| compound | space group | system | measured | theory | remark | result |
|---|---|---|---|---|---|---|
| Ba4HfO6 | R-3c | K_Ba | - | derived from HSE06, and from the study of a defect (r²SCAN, against HSE06's band edges, with one trapped carrier's self-interaction removed) | - | energy separation between the dopant's acceptor level and the closer band edge 0.62 eV |
| CaGdMg2 | P4/mmm | - | - | r²SCAN+rVV10 | - | mass density 3.47 g/cc; energy relative to competing phases 18 meV/atom; E_coh 2.62 eV per atom; density of states at the Fermi energy 0.76 per eV per atom |
| CaYO(BO3) | Pnma | (210) facet | - | r2SCAN meta-GGA | - | ionization potential (IP) 5.68 eV |
| TmNi4Ge | Cmmm | - | - | r2SCAN meta-GGA | 4f moments left out | magnetic moment 0.00 μB per atom |
| Sc4ZrN4 | I4/m | - | - | DFT (PBEsol) | - | ΔEf -1.84 eV per atom |
| RbNaTe5 | Cm | - | - | HSE06 hybrid DFT | - | calculated lowest direct bandgap 0.71 eV |
| anti-CdCl2-type Cs2O | - | - | volume = 33.10 Å³/atom (diffraction) | r²SCAN+rVV10 | - | atomic volume 31.9 Å3/atom |
| Fe2Ni5Ga (111) | Cmmm | - | - | r2SCAN meta-GGA | - | WF 4.62 eV |